First-principles data

compound; symmetry; case; experiment; method; remark; result
Cd4S3Se; Cm; at 6 GPa; -; HSE06@PBE; -; calculated E_g 1.97 eV
cubic Laves phase ZrV₂; -; -; -; DFT (PBE); -; density of states within about 0.2 eV of the Fermi energy 2.082 states/eV per atom
hexagonal NaNbS₂ (sodium niobium sulfide); P6₃/mmc, No. 194; -; volume = 17.81 Å³/atom (diffraction); DFT (PBEsol); -; volume 17.4 Å³/atom
CdSiNSb; P3m1; +1.5% uniaxial strain along [1-100], other dimensions held; -; DFT (PBE); -; "mean nearest-neighbor separation 2.099 angstrom; shortest bond length from Si to its first coordination sphere 1.712 angstrom; longest Si bond length in the first coordination shell 1.712 angstrom"
trigonal CsKHfF₆ (cesium potassium hafnium fluoride); P3m1, No. 156; -; -; DFT (PBEsol); -; formation enthalpy -3.46 eV atom⁻¹
rhombohedral PbCdS₂ (lead cadmium sulfide); R3m, No. 160; -; -; SCAN; -; direction-averaged hole mass m_h (harmonic mean) 0.908 m_0
tetragonal TaNbP₂ (tantalum niobium phosphide); P4/mmm, No. 123; -; -; DFT (PBEsol); -; calculated E_g 0.00 eV
rhombohedral CdSnO₃ (cadmium tin oxide); R32, No. 155; +2.25% [11̄00] uniaxial strain; -; PET-MAD-S 1.6+D3(BJ) (machine-learned potential); -; "ΔE vs. the undeformed cell 2.693 meV/atom; applied uniaxial stress (σ > 0 for tension) 3.000 GPa"
cotunnite-type SrH₂; Pnma, No. 62; (001) biaxial strain, ε_∥ = -3.6%, ε_⊥ = 0; -; WC; -; conduction-band effective mass 0.54 m_0
tetragonal Pb₂ScTaO₆ (lead scandium tantalum oxide); P4/mmm, No. 123; -; Pb2ScTaO6 (Fm-3m): highest zone-centre phonon = 823 cm⁻¹ (single crystal, Raman scattering); MACE-MPA-0 (machine-learned potential); without LO-TO splitting; highest-frequency Γ mode without LO–TO splitting 734 cm^-1
Nb₂CAs MAX phase; -; -1.2% (0001) biaxial strain; -; PET-OMat-S (machine-learned potential); -; volume 14.4 Å³/atom
hexagonal Rh₅B₄ (rhodium boride); P6₃/mmc, No. 194; external pressure of 2 GPa; Rh5B4 (P63/mmc) at ambient pressure: volume = 10.72 Å³/atom (diffraction); PET-OMat-S (machine-learned potential); -; volume 10.8 Å³/atom
trigonal ZrMo₃C₂N₂; P3̄m1, No. 164; +3% (112̄0) biaxial strain; -; r2SCAN meta-GGA; -; relative change in the (112̄0) interplanar spacing -2.061 %
tetragonal CdZn₄Se₅ (cadmium zinc selenide); I4̄m2, No. 119; -; -; DFT (PBE); -; "a-axis lattice constant 4.112 angstrom; cell parameter along the c axis 29.29 angstrom; density 5.157 g cm⁻³; mean nearest-neighbor separation 2.508 angstrom; shortest bond length from Zn to its first coordination sphere 2.488 angstrom; longest Zn bond length in the first coordination shell 2.494 angstrom"
1T-HfSe₂; -; +1% (0001) biaxial strain; -; r²SCAN+rVV10; -; conduction-band effective mass 0.53 m_0
Bi4Ge; I4/mmm; -; -; DFT (PBE); -; density of states within about 0.2 eV of the Fermi energy 0.591 states/eV per atom
cubic NaS (sodium sulfide); Pm3̄m, No. 221; -; NaS (R-3m): volume = 26.23 Å³/atom (diffraction); SevenNet-l3i5 (machine-learned potential); -; volume 19.7 Å³/atom
LiFeAl10O17; R3m; -; -; r2SCAN meta-GGA; -; maximum atom-resolved spin moment 4.090 Bohr magnetons
HfSnO4; P-4m2; -; -; HSEsol; -; calculated E_g 3.05 eV
monoclinic Hf₂N₂O; P2, No. 3; -; -; DFT (PBEsol); -; formation enthalpy -2.30 eV atom⁻¹
rhombohedral Pb₂SnCd₂Te₅ (lead tin cadmium telluride); R3m, No. 160; -; -; PET-MAD-S 1.6 (machine-learned potential); without LO-TO splitting; highest-frequency Γ mode without LO–TO splitting 128 cm^-1
trigonal Hf₂S₃Se; P3m1, No. 156; +2.25% [0001]/[112̄0] shear strain; -; HSE06 hybrid DFT; -; calculated E_g 1.26 eV
PtSSe; C2/m; +1.5% biaxial strain in the (010) plane; -; PBE+D3(BJ); -; volume 19.2 Å³/atom
CdZnO2; P3m1; at 5 GPa; -; r²SCAN+D3(BJ); -; calculated E_g 0.39 eV
orthorhombic Nb₃CB₂; Amm2, No. 38; -; -; DFT (PBEsol); -; formation enthalpy -0.37 eV atom⁻¹
monoclinic ZnCdSc₄Se₈ (zinc cadmium scandium selenide); C2, No. 5; -; -; DFT (PBEsol); -; average distance from the Sc site to its 4 nearest neighbors 2.560 angstrom
YGaO3; P63/mmc; -; -; DFT-LDA; doubtful: it includes the strain energy of another functional's geometry; energy relative to the Pnma phase 45.32 meV/atom
zinc-blende GaSb; F-43m; -; band gap = 0.7 eV (cubic, 300 K); PBE0; -; calculated E_g^dir 1.443 eV
tetragonal Fe₂Ni intermetallic; I4/mmm, No. 139; external pressure of 4.5 GPa; -; r2SCAN meta-GGA; -; net magnetization 2.05 Bohr magnetons per atom
cubic ZrRu₃C (zirconium ruthenium carbide); Pm3̄m, No. 221; +4.5% [001]/[110] shear strain; -; DFT (PBE); -; "mean nearest-neighbor separation 2.206 angstrom; shortest bond length from Zr to its first coordination sphere 2.846 angstrom; longest Zr bond length in the first coordination shell 2.938 angstrom"
rhombohedral BaB₂ZrO₆; R3̄, No. 148; -; BaB2ZrO6 (R3c): volume = 13.07 Å³/atom (diffraction); DFT (PBEsol); -; volume 13.0 Å³/atom
Cd3Zn3S5Se; P3m1; +2% uniaxial strain along [11-20]; -; Stillinger-Weber (force field); -; volume 22.9 Å³/atom